Simulation summary

Formula, Space group, Case, Theory, Remark, Net magnetic moment [μB/atom], observed
AuMn2FeO4, Pmmm, -, LDA, -, 1.3, -
CrRuSr3O7, "Amm2, No. 38", -, r²SCAN, -, 0.0, -
cobalt phosphorus trisulfide, "C2/m, No. 12", -, LDA, -, 0.0, -
MnAgF3, "Pm-3m, No. 221", -, PBEsol, not the ground state, 0.0, -
CoNi, P63/mmc, on the lattice of CoCu, rSCAN, -, 1.2, "unstrained CoNi (alloy, Fm-3m): saturation moment per atom 1.235 μB (magnetic induction)"
CdCl2-type nickel dichloride, -, -, vdW-DF-C09, -, 0.7, -
FeCu2, Fm-3m, -, r²SCAN, -, 1.1, -
CrMo2W3N6, "C2/m, No. 12", (001)-plane biaxial strain: -1.2%, PBE, -, 0.2, -
MnAg2GeS4, "I-42m, No. 121", -, PBEsol, not the ground state, 0.6, -
Eu2Tl2In, Pbam, -, PBE+U, -, 0.0, -
CrCoCl6, -, "ultrathin sheet, uniaxial strain εxx = +4%, x ∥ shortest lattice vector", PBEsol, -, 0.4, -
Cd3NiS4, Amm2, -, PBEsol, -, 0.2, -
SnBi2CoO6, "R3, No. 146", -, r²SCAN, -, 0.3, -
WVO5, "Pmn2_1, No. 31", "+2.4% (001) biaxial strain, out-of-plane dimension fixed", PBEsol, -, 0.1, -
manganese metal, "Im-3m, No. 229", -, PBEsol, -, 0.6, -
FeBi2ScO6, "R3, No. 146", -, HSE06, -, 0.5, -
HoOs2Pb2, I4/mmm, -, PBEsol, -, 0.7, -
V3Cr4KO12, "R-3, No. 148", -, r²SCAN, -, 0.8, -
AgCoSi2O6, C2/c, -, PBE+U, -, 0.2, -
V3InO6, R3, spins alternating (10-10) planes, LDA+U, -, 0.0, -
Ir4GdMg, "F-43m, No. 216", lattice fixed to that of MgGdNi4, PBEsol, -, 1.2, -
ferrous selenide, "Cmme, No. 67", (001)-plane biaxial strain: +0.5%, rev-vdW-DF2, -, 0.0, -
MoFe6Sr4O16, "Fmm2, No. 42", -, r²SCAN, -, 0.0, -
Ni2PdSn, Fm-3m, on the lattice of Ni2CuSn, optB88-vdW, -, 0.0, -
Sn2Pt2YGd, "R3m, No. 160", lattice fixed to that of GdYPt2Bi2, PBEsol, -, 1.3, -
InCuCo2, "P3m1, No. 156", -, LAK, -, 1.0, -
PdCo2, "Immm, No. 71", "+3% (001) biaxial strain, out-of-plane dimension fixed", PBEsol, -, 1.3, -
Pb2Co2RuMn, "P-3m1, No. 164", +0.75% axial strain in the [1-100] direction, revPBE, -, 0.9, -
AgCo, "P6_3/mmc, No. 194", -, LDA, -, 0.8, -
Sc7Hf4Co4, Fm-3m, -, PBE, -, 0.1, -
dichromium triselenide, "R-3, No. 148", "+2.25% [0001] uniaxial strain, lateral dimensions fixed", HSE06, -, 0.0, -
Sn6Cr2Mo, "C222, No. 21", -, PBE, -, 0.6, -